Calculated properties

Formula	Space group	Case	Functional	Result	observed
MgHgS2	P-4m2, tetragonal	-	MS2	formation energy from the elements -0.9 eV per atom	-
wurtzite ZnO	P63mc	-2% uniaxial strain along [0001]	DFT-PBEsol	V/N 12 A^3/atom	unstrained ZnO (P63mc): volume = 11.90 Å³/atom (293 K, diffraction)
Al	Fm-3m	-1% uniaxial strain along [110]	PET-MAD-S 1.6 (machine-learned potential)	V/N 16 A^3/atom	unstrained Al (Fm-3m): volume = 16.60 Å³/atom (diffraction)
AlB2-type TaB2	-	at 6 GPa	DFT-PBEsol	V/N 9 A^3/atom	TaB2 (P6/mmm) at ambient pressure: volume = 8.98 Å³/atom (diffraction)
half-Heusler TiCoSb	F-43m, cubic	-1.2% biaxial strain in the (001) plane	DFT-HSE06	calculated direct gap E_g,dir 2.561 eV	-
YSi2	P6/mmm, hexagonal	-	DFT (LDA)	density of states within about 0.2 eV of the Fermi energy 0.603 states/eV per atom; average Fermi velocity 6.733 10⁵ m/s	-
TiTaMoAl	P4mm	-	DFT-r2SCAN	formation energy from the elements -0.3 eV per atom	-
GaAlO3	R3m, rhombohedral	-1% biaxial strain in the (0001) plane	r2SCAN+D3(BJ)	V/N 10 A^3/atom	-
In3N2P	P3m1, trigonal	-	DFT-PBEsol	V/N 18 A^3/atom	-
Al2PAs	P3m1, trigonal	-	DFT-PBE	V/N 22 A^3/atom	-
Ba2HfO4	I4/mmm, tetragonal	-	DFT-PBEsol	C33 207.5 GPa; C44 44.94 GPa; polycrystalline Poisson's ratio ν (Hill average) 0.283; longitudinal sound speed in the polycrystalline material 5.234 km/s; v_t (polycrystal) 2.877 km/s; Debye temperature from elastic constants 376.7 K	-
BeSO4	I-4	-	DFT (LDA)	calculated direct gap E_g,dir 7.350 eV	-
CdPbS2	P-4m2	on the lattice of CdHgS2	DFT-PBEsol	directionally averaged hole effective mass (harmonic mean) 0.625 m_0	-
β′-AgCd	-	+1.2% uniaxial strain along [111]	DFT-PBEsol	V/N 18 A^3/atom	unstrained AgCd (Pm-3m): volume = 18.46 Å³/atom (diffraction)
Pb2MgWO6	Fm-3m, cubic	-	TASK	m_e* 1.08 m_0	-
AuCu3-type YIn3	Pm-3m, cubic	at 6 GPa	DFT-r2SCAN	density of states within about 0.2 eV of the Fermi energy 0.424 states/eV per atom	-